DFT results

According to DFT-PBEsol, a Ge_Al center (8-fold site) in Al₄RhIr₂Ti [No. 166] (substitution level 1/16) (remark: not the ground state) has a substitution energy of 0.43 eV.

At the HISS level, the (100) surface of CsNaTe [P4/nmm] (5.2 Å film) shows a calculated min. direct gap of 2.546 eV.

At the DFT (r2SCAN) level, the (10-10) surface of Cu3Zn [P63/mmc] (8.8 Å film) shows a γ_surf of 1.39 J/m2.

At the optPBE-vdW level, a 2D sheet of Sn₃GeS₄Se₄ shows a conduction band minimum below the vacuum level of 5.60 eV.

At the optB88-vdW level, the GaZn₂Rh(0001) surface [No. 194] (15.8 Å thick layer) (remark: doubtful: it includes the strain energy of another functional's geometry) shows a γ_surf of 1.19 J/m2.

According to r2SCAN+rVV10, rhombohedral bismuth telluride has a unit-cell parameter a of 4.393 Å and a c-axis length of 31.63 Å. Measurements on it find a = 4.387, c = 30.498 Å (rhombohedral tetradymite, hexagonal setting, powder X-ray diffraction).

According to DFT (LDA), a 2D sheet of ordered GeSe₀.₇₅Te₀.₂₅ [No. 11] (2-layer) has a conduction band minimum below the vacuum level of 3.81 eV.

According to DFT (r2SCAN), an Ag_Te center (site 2 of 5) in Ga₇Te₁₀ [No. 155] (substitution level 1/20) (remark: doubtful) has a substitution energy of 1.83 eV.